Simulation summary

| crystal | symmetry | system | measured | method | remark | calculated band gap [eV] |
|---|---|---|---|---|---|---|
| MgZn₂Se₃ | Cc, no. 9 | - | - | G0W0 with spin-orbit coupling | - | 3.14 |
| ordered PbZr₀.₆₂₅Ti₀.₃₇₅O₃ | Pm, no. 6 | - | - | DD-RSH-CAM with spin-orbit coupling | - | 3.83 |
| Ru₁₆GaSi₁₅ | Fm-3m, no. 225 | - | - | DFT (r2SCAN) | - | 0.00 |
| Na₂Cd(SO₄)₂ | C2/c, no. 15 | - | - | hybrid DFT (HSE06) | - | 6.11 |
| perovskite NaSbO3 | Pnma | - | NaSbO3 (ilmenite, R-3): band gap = 3.6 eV | an optimally tuned hybrid with spin-orbit coupling | - | 3.98 |
| Lu₆Ge₄O₁₇ | P2/c, no. 13 | - | - | DD-r²SCANH with spin-orbit coupling | - | 6.80 |
| CaPdTeO₆ | P-31c, no. 163 | - | - | r²SCANh | - | 3.25 |
| HgAl₂Se₂ | R-3m, no. 166 | - | - | hybrid DFT (HSE06) | - | 1.80 |
| YAlO3 | Pnma | start: r²SCAN | - | GW (G₀W₀@r²SCAN) | - | 8.44 |
| orthorhombic MgGeN2 | Pna21 | start: r²SCAN | MgGeN2 (Pna21): band gap = 4.28 eV (film, optical transmittance) | GW (G₀W₀@r²SCAN) | - | 4.67 |
| Ag₂InBS₄ | I-4, no. 82 | - | - | G0W0 with spin-orbit coupling | - | 2.19 |
| HfTaN | P4/nmm, no. 129 | - | - | DFT (r2SCAN) | - | 0.00 |
| CuZn8Be8Ge16N32 | P2 | no spin | - | DFT (r2SCAN) | - | 0.00 |
| Tb₅NiPb₃ | P6₃/mcm, no. 193 | - | - | DFT (r2SCAN) | 4f levels left out | 0.00 |
| YU₂O₇ | R-3m, no. 166 | - | - | hybrid DFT (HSE06) | - | 1.95 |
| Mn₂Pt₅Al | Cmmm, no. 65 | - | - | DFT (r2SCAN) | - | 0.00 |